DFT results

KBiO2 (R-3m) by MACE-MPA-0 (machine-learned potential) -> volume 18.2 Å³/atom; vs measured: KBiO2 (C2/c): volume 18.92 Å³/atom (diffraction)